Computed values

| formula | space group | functional | remark | result | experimental value |
|---|---|---|---|---|---|
| CaBePH | #156 | DFT-r2SCAN | - | computed band gap 1.46 eV | - |
| monoclinic SrBiO3 | - | G₀W₀@r²SCAN | - | least direct gap by G0W0 from r2SCAN 2.40 eV; excess of the least direct gap over the band gap by G0W0 from r2SCAN 0.87 eV | - |
| RbNaO | #129 | DFT-HSE06 | - | computed least direct gap 3.80 eV | - |
| Fe3Ni2 | #123 | DFT-r2SCAN | - | net moment 1.95 μB per atom | Fe0.6Ni0.4 (alloy, Fm-3m): saturation moment per atom = 1.8 μB (experimental value quoted from Swartzendruber et al.) |
| NdVGe3 | #194 | DFT-r2SCAN | 4f moments left out | net moment 0.00 μB per atom | - |
| antifluorite Ag2Te | Fm-3m | DFT-r2SCAN | - | volume 25.0 Å³ per atom | Ag2Te (P21/c): volume = 22.56 Å³/atom (297 K, diffraction) |
| Co8Ir | #139 | PBEsol+DMFT at 600 K with a fixed double counting, paramagnetic | - | paramagnet's gap by DMFT 0.0 eV; mass enhancement by DMFT 2.06; electronic heat capacity coefficient γ by DMFT, per formula unit 98.6 mJ/(mol K²); largest instantaneous local moment along one axis by DMFT 1.62 μB; paramagnet's largest lasting local moment along one axis by DMFT 0.70 μB | - |
| CoZn3 | #139 | the RPA on formation and cohesion (on r²SCAN's orbitals) | - | cohesive energy by the RPA 1.88 eV per atom | - |